LiNiO₂ [P4/mmm, No. 123], under biaxial strain of +0.75% in the (110) plane by DFT (PBE) => mean atomic volume 8.1 Å^3/atom
Cd₂ZnCl₆ [P-3m1, No. 164], uniaxial [11-20] strain of +4.5% by PBE+D3(BJ) => mean atomic volume 24.2 Å^3/atom
BaSrTi₂O₆ [Cm, No. 8], under biaxial strain of +4.5% in the (001) plane by DFT (r2SCAN) => mean atomic volume 13.2 Å^3/atom
YSc₂In₂N₅ [Imm2, No. 44], under biaxial strain of +1.6% in the (001) plane by PET-MAD-S 1.6 (machine-learned potential) => mean atomic volume 12.8 Å^3/atom
ordered Hg₀.₅Zn₀.₅Se [R-3m, No. 166] by DFT (PBE) => mean atomic volume 21.9 Å^3/atom
TaO₂Br [P4/mmm, No. 123] by SevenNet-l3i5 (machine-learned potential) => mean atomic volume 20.3 Å^3/atom
LaOCl [P4/nmm, No. 129] by DFT (PBE) => mean atomic volume 20.1 Å^3/atom; vs experiment: volume 19.46 Å³/atom (diffraction)
Hf₂TiNbO₈ [P1, No. 1] by SevenNet-0 (machine-learned potential) => mean atomic volume 11.1 Å^3/atom